At the r2SCAN meta-GGA level, D023 ZrAl3 shows a mean energy for a set of vacant lattice sites of 1.58 eV. At the r2SCAN+rVV10 level, Cs3CdTe3 [C2/m] shows an incompressibility of 16 GPa. At the r2SCANh level, Sn16O31Se [Fmm2] shows a total magnetic moment per atom of 0.00 Bohr magnetons per atom. At the r2SCAN+rVV10 level, HfZr2Rh3 [Immm] shows an incompressibility of 183 GPa. According to HSE06 hybrid DFT, MgZnTeS [P3m1] has an enthalpy of formation of -1.04 eV atom⁻¹. At the HSE06 hybrid DFT level, gahnite (ZnAl2O4) shows a calculated bandgap of 5.99 eV. At the r2SCAN+rVV10 level, Na2SeO3 [P-3] shows a crystal density of 3.53 g cm⁻³ and a cohesive energy E_c of 3.85 eV atom⁻¹. As measured, Na2SeO3 (monoclinic, P21/c) has a density of 3.4 g/cm³. At the r2SCAN+rVV10 level, Sr3SiCl2 [Immm] shows a crystal density of 3.27 g cm⁻³, a decomposition energy ΔE_d (compound minus competing phases) of 32 meV/atom and a cohesive energy E_c of 3.87 eV atom⁻¹. At the r2SCAN+rVV10 level, Ni8Zn [Immm] shows an enthalpy of formation of -0.03 eV atom⁻¹. According to r2SCAN meta-GGA, the (110) surface of In4GeSb2Te [I-42m] (remark: on the InSb2 side of (110), O next to In, H to Sb) has a DFT-r2SCAN reaction barrier for H2O dissociation from the adsorbed molecular precursor of 1.21 eV, a dissociative adsorption barrier of gas-phase H2O (r2SCAN) of 0.50 eV, an E_FS(H2O dissociation, adjacent fragments, r²SCAN) of 0.04 eV and an E_TS(H2O dissociation, r²SCAN) of 0.5 eV. According to r2SCAN meta-GGA, MgCu5Ga7 [Imm2] has a crystal density of 7.29 g cm⁻³, a decomposition energy ΔE_d (compound minus competing phases) of 62 meV/atom, a cohesive energy E_c of 3.24 eV atom⁻¹ and a Fermi-level density of states of 0.25 per eV per atom. At the r2SCAN meta-GGA level, the (20-1) surface of Sr2PdAl3 [Cm] shows a γ_surf of 0.57 J/m2. At the r2SCAN meta-GGA level, Mo3Rh4 [Cmcm] shows a crystal density of 11.57 g cm⁻³, a decomposition energy ΔE_d (compound minus competing phases) of 2 meV/atom, a cohesive energy E_c of 5.74 eV atom⁻¹ and a Fermi-level density of states of 0.71 per eV per atom. At the r2SCAN+rVV10 level, a neutral O vacancy in Y2MoTe3O12 [Pnma] shows a M_tot(with vacancy) − M_tot(pristine) of 0.00 μ_B. At the r2SCAN meta-GGA level, FeV2S4 [C2/m] shows a crystal density of 4.08 g cm⁻³, a decomposition energy ΔE_d (compound minus competing phases) of 27 meV/atom, a cohesive energy E_c of 4.70 eV atom⁻¹ and a Fermi-level density of states of 0.11 per eV per atom. According to r2SCAN+rVV10, Sr3Rh2Sb3 [Cmcm] has an enthalpy of formation of -0.91 eV atom⁻¹. At the r2SCAN+rVV10 level, Tl3AsSe4 [Pnma] shows a total magnetic moment per atom of 0.00 Bohr magnetons per atom. According to r2SCAN+U (on a learned potential's structures, which DFT didn't relax again where its forces were small, with any size correction from that potential's own relaxations), CaMgTi2O6 [R3] has a lowest energy barrier for long-range migration of interstitial Cu of 1.419 eV. According to r2SCAN+rVV10, In2Se5 [Cc] has an incompressibility of 21 GPa. At the r2SCAN+rVV10 level, Al2CS [I-42d] shows an incompressibility of 123 GPa. At the HSE06 hybrid DFT level, CdGaSbTe [I2_12_12_1] shows a calculated bandgap of 0.98 eV. According to r2SCAN meta-GGA, Ta2Te [P2_1/m] has a mean surface energy of the equilibrium morphology of 0.597 J/m2, a fractional area of the dominant set of symmetry-equivalent faces on the Wulff polyhedron of 34 %, a flatness of the equilibrium crystal shape of 1.21, an elongation of the Wulff polyhedron of 2.33, a sphericity (Wulff construction) of 0.79 and a formation energy ΔE_f for a 5 nm crystallite of 0.117 eV atom⁻¹. According to r2SCAN+rVV10, Cs3Te2S [C2/m] has an incompressibility of 8 GPa. At the r2SCAN meta-GGA level, Na4Ti5O12 [Cm] shows a V/N of 11.5 Å^3/atom. Experiment gives Na4Ti5O12 (P3) a volume of 11.15 Å³/atom (295 K, diffraction). According to r2SCAN meta-GGA, LiMgN [Pnma] has a shear modulus μ of 87 GPa and a Young modulus of 203 GPa. According to r2SCAN meta-GGA, ErFeRu [Imma] has a shear modulus μ of 45 GPa and a Young modulus of 123 GPa. At the HSE06 hybrid DFT level, ordered Sr0.25Ca0.75O [Pm-3m] shows a calculated E_g (direct) of 5.02 eV, a calculated electronic band gap E_g with SOC included of 4.98 eV, a crystal density of 3.83 g cm⁻³ and a decomposition energy ΔE_d (compound minus competing phases) of 41 meV/atom. According to r2SCAN meta-GGA, the (001) surface of CuHg2InSe4 [I-42m] has a γ_surf of 0.22 J/m2. At the HSE06 hybrid DFT level, Hg2ZnSe2S [Cmc21] shows a calculated E_g (direct) of 0.81 eV and a calculated electronic band gap E_g with SOC included of 0.75 eV. According to RPBE, the (0001) surface of Co2AlSi2 [P-3m1] has a ΔE_H (RPBE) of 0.011 eV, a RPBE E_ad(CO) of -0.60 eV and a H adsorption energy minus CO adsorption energy (RPBE) of 0.61 eV. At the HSE06 hybrid DFT level, TmBiO3 [R3c] shows a crystal density of 9.00 g cm⁻³ and a decomposition energy ΔE_d (compound minus competing phases) of 44 meV/atom. At the HSE06+D3 level, LiSnN [P6_3mc] shows a calculated bandgap of 1.25 eV.